We ran PBE0 on Lu4Ti3O12 (space group R-3, rhombohedral) and found that its calculated direct band gap is 4.996 eV.

We ran HSE06 on a sheet of ZrSSe and found that its calculated direct band gap is 2.047 eV.

When CuLaC2O6 (space group R-3, rhombohedral) is calculated with PBEsol, the density is 4.571 g cm⁻³, the mean nearest-neighbour (NN) spacing is 1.502 angstrom, the a is 4.962 angstrom, the lattice parameter c is 16.48 angstrom and the average nearest-neighbor distance at the 6-coordinate La site is 2.442 angstrom.

When HfZr2Nb2C2N3 (space group Imm2) (+0.8% uniaxial strain along [100]) is calculated with MACE-MPA-0 (machine-learned potential), the average volume per atom is 12 Å³ per atom.

We ran SevenNet-0 (machine-learned potential) on fcc Cu and found that its average volume per atom is 12 Å³ per atom. As measured, it has a volume of 11.83 Å³/atom (diffraction).

We ran MACE-MPA-0 (machine-learned potential) on Pb2FeNbO6 (space group P4/mmm) and found that its average volume per atom is 13 Å³ per atom.

When Ga3Al2As4Sb (space group R3m, rhombohedral) (ε_biax = +1.6% in the (0001) plane, all other strains zero) is calculated with PET-MAD-S 1.6 (machine-learned potential), the strain energy per atom is 5.516 meV atom⁻¹ and the half-trace of the in-plane stress tensor (compression negative) is 2.238 GPa.

When HfN (space group P63/mmc) is calculated with LDA (remark: doubtful: it includes the strain energy of another functional's geometry), the formation energy is -2.2 eV atom⁻¹. Experimentally, HfN (cubic, Fm-3m) has a formation enthalpy of -88.24 kcal/mol.

We ran r²SCAN+rVV10 on Ag2Nb3S6Te (space group Amm2, orthorhombic) and found that its average volume per atom is 20 Å³ per atom.

We ran HSE06@PBE on Mg2CdZnO4 (space group P4/mmm) (+2% biaxial strain in the (110) plane, other dimensions held) and found that its calculated direct band gap is 3.491 eV.

We ran LDA on SnSi2O6 (space group C222) and found that its calculated E_gap is 3.3 eV.

We ran EAM (force field) on MoCo2 (space group Fd-3m, cubic) (ε_biax = +2.4% in the (001) plane, all other strains zero) and found that its strain energy per atom is 17.66 meV atom⁻¹ and its half-trace of the in-plane stress tensor (compression negative) is 8.696 GPa.

We ran PET-OMat-S (machine-learned potential) on Bi3N5 (space group Imm2, orthorhombic) and found that its min. optical phonon freq. at Γ (imag. as negative) is 66.56 cm-1.

We ran PBEsol on TiCoNi2Al2 (space group P3m1, trigonal) (biaxially strained by +2% in the (0001) plane) and found that its DOS within ~0.2 eV of E_F is 0.813 states/eV per atom, its strain energy per atom is 11.54 meV atom⁻¹ and its half-trace of the in-plane stress tensor (compression negative) is 7.346 GPa.

When Al4NbRu5 (space group P4/m, tetragonal) (sheared by +4.5% between the [110] and [001] axes) is calculated with LDA, the DOS within ~0.2 eV of E_F is 0.573 states/eV per atom.

We ran HSE06@PBE on a 2D slab of Bi4S3Te3 and found that its ionization potential (IP) is 5.7 eV.

When InGaN2 (space group P3m1, trigonal) is calculated with LDA, the m_e* is 0.07 m0.

We ran PBE on bütschliite K2CaC2O6 (biaxially strained by -1.5% in the (0001) plane) (remark: doubtful) and found that its reciprocal of the direction-averaged inverse hole effective mass is 2.261 m0.

We ran r2SCAN on NiMn (space group P4/mmm, tetragonal) (constrained to the NiPt lattice) and found that its magnetic moment is 2.2 Bohr magnetons per atom.

We ran SevenNet-0 (machine-learned potential) on WNb2 (space group Fmmm, orthorhombic) and found that its min. optical phonon freq. at Γ (imag. as negative) is 76.33 cm-1.

We ran SevenNet-l3i5 (machine-learned potential) on Ga3Te2S (space group P-3m1, trigonal) and found that its formation energy is -0.2 eV atom⁻¹.

When SrPd5 (space group P6/mmm) (on the lattice of SrCu5) is calculated with vdW-DF-cx, the calculated E_gap is 0.0 eV.

We ran LDA on Ni4AgCuSn2 (space group R-3m) and found that its DOS within ~0.2 eV of E_F is 0.556 states/eV per atom.

When Li2AuP (space group Cmcm) is calculated with PBE, the min. optical phonon freq. at Γ (imag. as negative) is -59.24 cm-1.